DFT results

Formula  Space group  Functional  Result  experimental value
FeSbO4  I41md  r2SCANh  calculated VBM–CBM gap 2.5 eV  -
CrSeI  F-43m  r2SCAN+rVV10  density 5.31 g/cm³; energy relative to competing phases 19 meV/atom; atomization energy per atom 3.36 eV per atom  -
SiO2  C2/c  PBE  average volume per atom 14 Å3/atom  volume = 12.67 Å³/atom (298 K, diffraction)
RbLuO2  R-3m  r2SCAN+rVV10  density 7.53 g/cm³; energy relative to competing phases -128 meV/atom; atomization energy per atom 5.76 eV per atom  density = 7.6 g/cm³